{"formula": "NbWO4", "sg": "P21/c", "case": "at 2 GPa", "xc": "DFT (PBEsol)", "calculated electronic band gap [eV]": 0.00}
{"formula": "ClCsI₂Pb", "sg": "No. 47", "xc": "HSE06@PBE", "calculated electronic band gap [eV]": 3.06}
{"formula": "MgO₆Zn₅", "sg": "No. 146", "xc": "HSE06 hybrid DFT", "calculated electronic band gap [eV]": 2.91}
{"formula": "HgLiNa", "sg": "No. 187", "xc": "DFT (PBEsol)", "calculated electronic band gap [eV]": 0.00}
{"formula": "SnO", "sg": "Cmce", "xc": "DFT-LDA", "calculated electronic band gap [eV]": 1.28, "measured": "SnO (P4/nmm): band gap 0.7 eV (indirect, approximate)"}
{"formula": "BaLuNa₃Se₄", "sg": "No. 215", "case": "+1% uniaxial strain along [001]", "xc": "HSE06@PBE", "calculated electronic band gap [eV]": 3.23}
{"formula": "Cd₄Hg₂SSe₅", "sg": "No. 156", "case": "+1.6% biaxial strain in the (11-20) plane, other dimensions held", "xc": "PBE+D3", "calculated electronic band gap [eV]": 0.00}
{"formula": "Fe₂Mn", "sg": "No. 69", "case": "+1.5% shear strain between [001] and [100]", "xc": "PW91", "calculated electronic band gap [eV]": 0.00}
{"formula": "HfTi2NbSi8", "sg": "Amm2", "case": "+4.5% biaxial strain in the (001) plane", "xc": "DFT (PBEsol)", "calculated electronic band gap [eV]": 0.00}
{"formula": "PbTiO4", "sg": "Cmmm", "case": "on the lattice of PbGeO4", "xc": "DFT (PBE)", "calculated electronic band gap [eV]": 0.60}
{"formula": "Fe₂SeTe", "sg": "No. 156", "xc": "PW91", "calculated electronic band gap [eV]": 0.00}
{"formula": "Li2AgAlN2", "sg": "Pmn21", "case": "at 12 GPa", "xc": "PBE0@PBE", "calculated electronic band gap [eV]": 1.88}
{"formula": "germanium monosulfide", "sg": "No. 63", "xc": "rev-vdW-DF2", "calculated electronic band gap [eV]": 0.42, "measured": "GeS (Pnma): band gap 1.6 eV"}
{"formula": "MgPbSSe", "sg": "No. 160", "case": "-0.8% biaxial strain in the (11-20) plane", "xc": "DFT (PBE)", "calculated electronic band gap [eV]": 0.80}
{"formula": "LiAgTa2O6", "sg": "R32", "case": "+1.5% biaxial strain in the (0001) plane", "xc": "DFT (PBEsol)", "calculated electronic band gap [eV]": 1.93}
{"formula": "BaHfS3", "sg": "P63/mmc", "xc": "DFT (PBE)", "calculated electronic band gap [eV]": 0.19}
{"formula": "In3Al2GaP3As3", "sg": "Cm", "case": "-2% uniaxial strain along [001]", "xc": "DFT (PBE)", "calculated electronic band gap [eV]": 0.78}
{"formula": "gallium phosphate", "sg": "No. 82", "case": "on the lattice of AlPO4", "xc": "r2SCAN meta-GGA", "calculated electronic band gap [eV]": 5.55, "measured": "unstrained GaPO4 (P3121): band gap 7.1 eV"}
{"formula": "AlInPSb", "sg": "No. 115", "case": "-1% uniaxial strain along [100]", "xc": "r2SCAN meta-GGA", "calculated electronic band gap [eV]": 0.49}
{"formula": "Sc2BiAlO6", "sg": "P-6m2", "xc": "rSCAN", "calculated electronic band gap [eV]": 2.22}
{"formula": "RuSe₃Sr", "sg": "No. 74", "xc": "r2SCAN meta-GGA", "calculated electronic band gap [eV]": 0.00}
{"formula": "TaNbB2", "sg": "P21/m", "case": "P21/m order with 60% unlike pairs", "xc": "DFT (PBEsol)", "calculated electronic band gap [eV]": 0.00}
{"formula": "zinc-blende germanium carbide", "sg": "No. 216", "xc": "DFT-LDA", "calculated electronic band gap [eV]": 1.74}
{"formula": "galena (PbS)", "sg": "Fm-3m", "case": "+0.8% uniaxial strain along [001]", "xc": "rev-vdW-DF2", "calculated electronic band gap [eV]": 0.42, "measured": "unstrained PbS (Fm-3m): band gap 0.41 eV (powder, diffuse reflectance)"}